H4OF2 in P21/c, #14 was studied in r²SCAN+rVV10, where its splitting of the top two valence bands equals 0.00 eV.
Within r2SCAN, NiScY2 in Pnma, #62 is found to have a bare plasma frequency ω_pl of 1.73 eV, an RMS Fermi velocity of 1.56 ×10⁵ m/s, a ρλ of 27.9 ×10⁻¹⁶ Ω m², a minimum plasma frequency of 1.47 eV, a maximum plasma frequency of 1.93 eV and a ρ_0λ along the best axis of 22.8 ×10⁻¹⁶ Ω m².
Within r²SCAN+rVV10, YMo6Te8 in R-3 is found to have a mean imaginary part of the interband dielectric function from 800 to 2500 nm of 7.8.
Au2PdO4 in P4/ncc, #130 was studied in r2SCAN, where its L* equals 63, its color coordinate a* equals 1, its b* value equals -3 and its CIELAB chroma equals 4.
Within r2SCAN, YAu2ZnAl in I-4m2 is found to have an yttrium 4d occupation number per atom of 2.1, a centroid of the occupied Y 4d PDOS (E_F = 0) of -2.61 eV, a gold 5d occupation number per atom of 9.6, a centroid of the occupied Au 5d PDOS (E_F = 0) of -5.37 eV, a zinc 3d occupation number per atom of 10 and a centroid of the occupied Zn 3d PDOS (E_F = 0) of -7.64 eV.
Within r²SCAN+rVV10, AuV2Te6 in C2/m is found to have a maximum local spin magnetic moment μ_spin within a sphere of 1.87 μB.
Al4Ga4Zn in I4/mmm, #139 was studied in r2SCAN, where its shear elastic modulus equals 14.6 GPa, its E equals 41.2 GPa, its ν equals 0.41, its density equals 5.11 g/cm^3, its inverse volume compressibility equals 74.2 GPa and its elastic anisotropy (universal index) equals 0.17.
NiPt3Cu2 in P4/mmm was studied in r2SCAN, where its orbital-resolved DOS at E_F for Ni 3d (eV⁻¹ per Ni atom) equals 1.06, its orbital-resolved DOS at E_F for Pt 5d (eV⁻¹ per Pt atom) equals 0.59 and its orbital-resolved DOS at E_F for Cu 3d (eV⁻¹ per Cu atom) equals 0.29.
Within r2SCAN, InIr5Sc2Si2 in P4/mbm, #127 is found to have an ε_2 at 0.5 eV excluding the intraband (Drude) term of 60, an ε_2 at 0.75 eV excluding the intraband (Drude) term of 42, an ε_2 at 1 eV excluding the intraband (Drude) term of 27, an ε_2 at 1.25 eV excluding the intraband (Drude) term of 20, an ε_2 at 1.5 eV excluding the intraband (Drude) term of 16 and an ε_2 at 2 eV excluding the intraband (Drude) term of 13.
sulfuric acid in P21/c, #14 was studied in r²SCAN+rVV10, where its effective mass of electrons along the crystallographic b axis equals 0.53 m_0, its electron mass 2° off the a-axis equals 0.54 m_0 and its m_e* at 2° from the ab-plane normal equals 0.60 m_0.
Within r2SCAN, BiPt7Sb2 in I4/mmm, #139 is found to have a formation energy per atom of -0.20 eV per atom.
Within r2SCAN, Zn5Rh2La4 in P2/m, #10 is found to have a formation energy per atom of -0.45 eV per atom.
Nd2Li2Ge3 in Cmcm, #63 was studied in r2SCAN, where its V/N equals 20.6 Å3/atom. Experiment gives it a volume of 20.30 Å³/atom (200 K, diffraction).
Within r2SCAN, RhUPO in P4/nmm, #129 is found to have a d_NN(U–O) of 2.33 angstrom and a d_NN(Rh–P) of 2.36 angstrom.
SrCa14Y in Amm2 was studied in r2SCAN, where its density of states at the Fermi energy equals 0.76 per eV per atom.
Within r2SCAN, Ni4ScB4 in P42/nmc, #137 is found to have a bandwidth of hyperbolic dispersion of 0.00 eV and a mean imaginary part of the interband dielectric function from 800 to 2500 nm of 36.
Within r2SCAN, WAgBa2O6 in C2/m, #12 is found to have an Ag spin moment magnitude (with SOC) of 0.39 μB.
CuNiLa2Ge4 in Amm2, #38 was studied in r2SCAN (remark: metallic, and in good metals electrons carry most of the heat), where its bulk-to-shear modulus ratio equals 1.75, its longitudinal acoustic velocity equals 4.79 km s⁻¹, its transverse acoustic velocity equals 2.73 km s⁻¹, its mean sound velocity v_m equals 3.03 km s⁻¹, its characteristic Debye temperature Θ equals 334 K and its minimum lattice contribution to the thermal conductivity equals 0.78 W m-1 K-1.
W2NbTa in F-43m, #216 was studied in r2SCAN, where its orbital-resolved DOS at E_F for Ta 5d (eV⁻¹ per Ta atom) equals 0.75, its orbital-resolved DOS at E_F for Nb 4d (eV⁻¹ per Nb atom) equals 0.79 and its orbital-resolved DOS at E_F for W 5d (eV⁻¹ per W atom) equals 0.47.
C8H10K4O13 in C2, #5 was studied in r²SCAN+rVV10 shifted to the HSE06 gap, where its direct absorption edge (α = 1 μm⁻¹) equals 6.43 eV, its calculated excess of the optical onset over the energy gap equals 0.11 eV, its direct absorption edge (α = 10 μm⁻¹) equals 6.70 eV, its 589 nm absorption coefficient due to k-conserving transitions equals 0.00 per μm and its theoretical maximum power conversion efficiency of a 0.5 μm thick solar cell from direct absorption equals 0.0 %.
Pt3Rh3V2 in P-6m2, #187 was studied in r2SCAN, where its net magnetic moment μ equals 0.02 μB per atom.
Rb3SeS4 in C2/m, #12 was studied in r²SCAN+rVV10, where its smallest sulfur–sulfur separation d_min equals 2.05 angstrom, its d_NN(Se–S) equals 2.47 angstrom and its d_NN(Rb–S) equals 3.32 angstrom.
C16H32N4O8S2 in P-1 was studied in r²SCAN+rVV10, where its electron effective mass for density of states calculations equals 15 m_0, its electron effective density of states (Nc) at room temperature equals 1.5e+21 cm^-3, its ΔE to next CB equals 0.90 eV, its hole effective mass m_h* equals 39 m_0, its hole DOS mass m_dh equals 18 m_0 and its N_V (300 K) equals 1.9e+21 cm^-3.
Within r²SCAN+rVV10, OsBr3Cl in Cc, #9 is found to have a V/N of 26.9 Å3/atom.
Within r2SCAN, Rh6Mg2N in Fm-3m, #225 is found to have a L* of 82, a color coordinate a* of 4, a b* value of 9 and a CIELAB chroma of 10.
Within r2SCAN, AuCu2Mg3Y3 in P-62m, #189 is found to have an average atomic basin volume of yttrium from Bader analysis of 18.3 Å3, an average atomic basin volume of magnesium from Bader analysis of 8.5 Å3, an average atomic basin volume of copper from Bader analysis of 35.9 Å3 and an average atomic basin volume of gold from Bader analysis of 44.5 Å3.
Within HSE06, CrMn2ZnO6 in P1, #1 is found to have a calculated minimum direct energy gap of 1.21 eV.
Pd4Ni5 in I4/mmm, #139 was studied in r2SCAN, where its density equals 10.5 g/cm^3.
Within r²SCAN+rVV10 shifted to the HSE06 gap, cuprous aluminum tetrachloride in Pna21, #33 is found to have a refractive index for 589 nm light polarised parallel to the a-axis of 1.76, a n_b(589 nm) of 1.75 and an index of refraction for c-polarized light (589 nm) of 1.77.
Cu5F8 in C2/m, #12 was studied in HSE06, where its calculated energy gap equals 0.00 eV.
Within r2SCAN, Cu2YCa in Amm2, #38 is found to have an optical absorption per unit volume of a small spherical particle in water between 400 and 700 nm of 35 μm²/μm³ and an optical absorption per unit volume of a small spherical particle in water between 700 and 1350 nm of 4.3 μm²/μm³.
Rh2IrZn in Cm was studied in r2SCAN, where its ε_2 at 3 eV excluding the intraband (Drude) term equals 18 and its ε_2 at 5 eV excluding the intraband (Drude) term equals 6.1.